Simulation summary

Al4PAs3 in I-42m
functional: r2SCAN+D3(BJ)
hole effective mass (harmonic mean over directions): 0.293 m0

trigonal GaBP$_2$ in No. 156
functional: WC
remark: doubtful: the gap is so narrow that the bands may be inverted
hole effective mass (harmonic mean over directions): 0.319 m0

hexagonal zinc monosulfide
functional: mBJ
hole effective mass (harmonic mean over directions): 0.670 m0
observed: hole mass 0.49 m_e (in the basal plane, top)

CsNaS in P4/nmm
functional: LDA
hole effective mass (harmonic mean over directions): 1.188 m0

tetragonal ordered Cd$_{0.5}$Zn$_{0.5}$S in No. 115, in the CdZnSe$_2$ lattice
functional: LDA
hole effective mass (harmonic mean over directions): 0.277 m0

cubic Sr$_3$SnTe$_4$ in No. 221
functional: r2SCAN
hole effective mass (harmonic mean over directions): 0.101 m0

zinc-blende ZnO, pressurized to 10 GPa
functional: RPBE
hole effective mass (harmonic mean over directions): 0.401 m0
observed: ZnO (P63mc) at ambient pressure: hole mass 0.59 m_e (overall value)

cubic Na$_3$VSe$_4$ in No. 217
functional: PBEsol
hole effective mass (harmonic mean over directions): 0.488 m0
Voigt–Reuss–Hill shear modulus: 3.80 GPa
E$_{VRH}$: 10.83 GPa
elastic stiffness constant C$_{11}$: 43.45 GPa
elastic stiffness constant C$_{12}$: 14.89 GPa

antifluorite disodium selenide
functional: LDA
hole effective mass (harmonic mean over directions): 0.692 m0
Voigt–Reuss–Hill shear modulus: 16.60 GPa
E$_{VRH}$: 41.78 GPa
elastic stiffness constant C$_{11}$: 50.56 GPa
elastic stiffness constant C$_{12}$: 17.93 GPa

cubic BaSnO3 in Pm-3m
functional: r2SCAN+D3(BJ)
remark: doubtful
hole effective mass (harmonic mean over directions): 1.016 m0

cubic AlB$_3$N$_4$ in No. 215
functional: PBE
hole effective mass (harmonic mean over directions): 0.653 m0

cubic HfNiGe in No. 216
functional: PBE
hole effective mass (harmonic mean over directions): 0.507 m0
Voigt–Reuss–Hill shear modulus: 83.45 GPa
E$_{VRH}$: 209.7 GPa
elastic stiffness constant C$_{11}$: 248.3 GPa
elastic stiffness constant C$_{12}$: 91.21 GPa

cubic boron monoarsenide, -1.6% isotropic strain within the (111) plane
functional: BLYP
hole effective mass (harmonic mean over directions): 0.239 m0
energy difference ΔE with respect to the unstrained lattice: 7.882 meV/atom
average in-plane stress (tensile positive): -5.548 GPa

rhombohedral MgInAlO$_4$ in No. 160
functional: RPBE
hole effective mass (harmonic mean over directions): 2.774 m0

tetragonal ZrCO$_4$ in No. 141
functional: vdW-DF
hole effective mass (harmonic mean over directions): 2.333 m0

trigonal TiSi$_3$C$_4$ in No. 156
functional: GFN1-xTB (tight binding)
hole effective mass (harmonic mean over directions): 1.247 m0